DFT results

According to vdW-DF2, ZnBeTe$_2$ in Pmn2$_1$, orthorhombic (-2.4% strain applied along the [001] axis) has an average volume per atom of 27.7 Å^3/atom. According to PET-OMat-S (machine-learned potential), SnSi$_4$ in I-4m2, tetragonal has an average volume per atom of 23.1 Å^3/atom. According to r2SCAN, Zn$_3$AsCl$_3$ in Pm, monoclinic has an average volume per atom of 25.4 Å^3/atom. At the PET-MAD-S 1.6 (machine-learned potential) level, Ir$_2$MoHf$_3$ in Cmmm, orthorhombic shows an average volume per atom of 17.5 Å^3/atom. At the vdW-DF3-opt2 level, CuZn$_2$CoMg$_2$ in C2/m, monoclinic shows an average volume per atom of 14.4 Å^3/atom. According to PET-OMAD-S (machine-learned potential), BeLi2Cl4 in I-42m has an average volume per atom of 21.5 Å^3/atom. When LiCN (Pnma) is measured, the volume is 17.69 Å³/atom (diffraction). At the MACE-MPA-0 (machine-learned potential) level, LiCN (lithium cyanide) in Pmmn, orthorhombic (remark: doubtful: it relaxed to a cell whose proportions differ from the given one's by over 8%) shows an average volume per atom of 11.3 Å^3/atom. According to MACE-MPA-0 (machine-learned potential), PdNaCsH$_2$ in I4mm, tetragonal (-0.75% isotropic strain within the (001) plane) has an average volume per atom of 22.5 Å^3/atom. According to HSE06, ZrAl3-type InPd$_3$ (-2% isotropic strain within the (100) plane) has an average volume per atom of 15.7 Å^3/atom. According to EAM (force field), Ta7Mo in Cmmm has an average volume per atom of 17.7 Å^3/atom. At the r2SCAN+rVV10 level, IrTeCl in P3m1, trigonal shows an average volume per atom of 23.9 Å^3/atom. At the HSE12s level, Al$_2$Ti$_6$C in P-62m, hexagonal shows an average volume per atom of 14.8 Å^3/atom. According to vdW-DF-C09, In5As4Sb in R3m (at 1 GPa) has an average volume per atom of 29.6 Å^3/atom. According to SevenNet-0 (machine-learned potential), InHfSeS in R3m, rhombohedral has an average volume per atom of 24.8 Å^3/atom. According to rSCAN, Al$_4$P$_2$AsSb in Amm2, orthorhombic (+0.75% isotropic strain within the (001) plane) has an average volume per atom of 23.3 Å^3/atom. At the rVV10 level, Ga$_2$In$_2$Se$_3$Te in Cm, monoclinic shows an average volume per atom of 29.6 Å^3/atom.